With PET-MAD (a learned potential that was trained on r2SCAN), at its own relaxed structure and not DFT's, we obtain for L12 ThRh3 a cell volume per atom of 17.3 A^3/atom. As measured, it has a volume of 17.73 Å³/atom (diffraction).
Calculations on antiperovskite MgNi3C with vdW-DF2 yield a cell volume per atom of 11.9 A^3/atom.
Calculations on C15 LaPt2 with optB86b-vdW yield a cell volume per atom of 19.8 A^3/atom. When it is measured, the volume is 19.58 Å³/atom (diffraction).
Calculations on A15 V3Sn (space group Pm-3n) with rev-vdW-DF2 yield a cell volume per atom of 15.0 A^3/atom. Experimentally, V3Sn (Pm-3n) has a volume of 15.39 Å³/atom (diffraction).
With BEEF-vdW, we obtain for rock-salt NbC a cell volume per atom of 11.3 A^3/atom. Experimentally, NbC (Fm-3m) has a volume of 11.16 Å³/atom (diffraction).
With PBE+D3, we obtain for CuSCN (space group No. 61) a cell volume per atom of 15.9 A^3/atom. In experiments on it, the volume is 16.53 Å³/atom (diffraction).
Calculations on Ru2Ge3 (ruthenium germanide) (space group No. 116) with vdW-DF2 yield a cell volume per atom of 17.3 A^3/atom. When it is measured, the volume is 14.76 Å³/atom (diffraction).
With MS2, we obtain for BaFeSi4O10 (space group P4/ncc) a cell volume per atom of 14.4 A^3/atom. As measured, it has a volume of 14.19 Å³/atom (diffraction).
With rVV10, we obtain for fluorite-type SrCl2 (space group No. 225) a cell volume per atom of 28.4 A^3/atom. In the lab, it shows a volume of 28.30 Å³/atom (diffraction).
With r2SCAN, we obtain for wolframite InTaO4 (space group No. 13) a cell volume per atom of 12.1 A^3/atom. Experimentally, InTaO4 (P2/c) has a volume of 11.98 Å³/atom (diffraction).
Calculations on Cu6Sn5 intermetallic (space group No. 15) with HSE06+D3 yield a cell volume per atom of 16.9 A^3/atom. As measured, it has a volume of 17.78 Å³/atom (diffraction).
Calculations on Eu2ZnGe2OS6 (space group No. 113) with HSE06 yield a cell volume per atom of 23.0 A^3/atom.
Calculations on L21 Mn2VGa with PBE0 yield a cell volume per atom of 15.0 A^3/atom. As measured, Mn2VGa (Fm-3m) has a volume of 14.15 Å³/atom (diffraction).
With BLYP, we obtain for rock-salt BaO (space group No. 225) a cell volume per atom of 22.5 A^3/atom.
With B3LYP, we obtain for PrH2 (space group Fm-3m) a cell volume per atom of 14.7 A^3/atom. In the lab, it shows a volume of 13.80 Å³/atom (diffraction).
With PBEsol, we obtain for beta-UO3 a cell volume per atom of 15.2 A^3/atom. In the lab, UO3 (Pm-3m) shows a volume of 17.82 Å³/atom (diffraction).